Computed values

PBE+D3(BJ) gives ordered W0.75Mo0.25Se2 [Pmm2] a volume of 20 A^3/atom.

PBE+D3(BJ) gives ordered MoSe1.5Te0.5 [P3m1] ((0001) plane strained biaxially by -1%) a volume of 20 A^3/atom.

WC predicts that ordered Ba0.5Sr0.5HfO3 [Fm-3m] has a volume of 14 A^3/atom.

revPBE gives W3Tc [Pm-3n] a volume of 16 A^3/atom.

PET-OMat-S (machine-learned potential) gives Mg3Hg3Se5S [Cm] ((001) plane strained biaxially by +1%) a volume of 28 A^3/atom.

GGA-PBE predicts that NaLiC2 [C2/c] (-0.75% biaxial strain in the (001) plane) has a volume of 15 A^3/atom.

GGA-PBE predicts that WVO4 [Pmn2_1] ((010) plane strained biaxially by -1.5%) has a volume of 11 A^3/atom.

When unstrained MgGeO3 (C2/c) is measured, the volume is 10.88 Å³/atom (293 K, diffraction). SevenNet-l3i5 (machine-learned potential) predicts that perovskite magnesium metagermanate [Pnma] ((001) plane strained biaxially by +0.5%) has a volume of 10 A^3/atom.

PBE+U gives CaMn4BiO7 [C2] a volume of 14 A^3/atom.

When unstrained SiC (R3m) is measured, the volume is 10.33 Å³/atom (diffraction). GGA-PBE predicts that silicon carbide [P6_3mc] ((0001) plane strained biaxially by +0.8%) has a volume of 11 A^3/atom.

PET-MAD-S 1.6 (machine-learned potential) predicts that BaCa2F6 [P-3m1] has a volume of 16 A^3/atom.

In the lab, unstrained Gd2O3 (Ia-3) shows a volume of 15.80 Å³/atom (293 K, diffraction). GGA-PBEsol gives monoclinic gadolinium oxide ((001) plane strained biaxially by -3.6%) a volume of 13 A^3/atom.

PET-OMAD-S (machine-learned potential) predicts that Ba3SiS [P3m1] (at 2 GPa) has a volume of 34 A^3/atom.

EAM (force field) predicts that CuFeCoAu [Pmm2] ((001) plane strained biaxially by -1.6%) has a volume of 13 A^3/atom.

GFN1-xTB (tight binding) gives TaW3S7Se [P3m1] (+1.5% biaxial strain in the (0001) plane) a volume of 18 A^3/atom.

SevenNet-0 (machine-learned potential) gives Hf4PtZn [C2/m] a volume of 20 A^3/atom.

When AlN (P63mc) is measured, the volume is 10.43 Å³/atom (diffraction). CHGNet 0.3.0 (machine-learned potential) gives aluminum nitride a volume of 11 A^3/atom.

Measurements on Pt (Fm-3m) find a volume of 15.09 Å³/atom (diffraction). GGA-PBEsol gives platinum a volume of 15 A^3/atom.

PET-OMat-S (machine-learned potential) predicts that Mo3InTe3 [P6_3/m] ((11-20) plane strained biaxially by -0.5%) has a volume of 26 A^3/atom.

DFT-LDA predicts that AsRuO3 [R3m] ((0001) plane strained biaxially by +1.6%) has a volume of 13 A^3/atom.

GGA-PBE gives RuNiAl2 [Fm-3m] a volume of 13 A^3/atom.

PET-OMat-S (machine-learned potential) gives ordered In0.5Al0.5N [C2] a volume of 13 A^3/atom.

r²SCAN gives Ba2GaTaO6 [P4/mmm] ((100) plane strained biaxially by +1.2%) a volume of 13 A^3/atom.

vdW-DF-C09 predicts that WVC2 [Pmm2] ((100) plane strained biaxially by -0.75%) has a volume of 10 A^3/atom.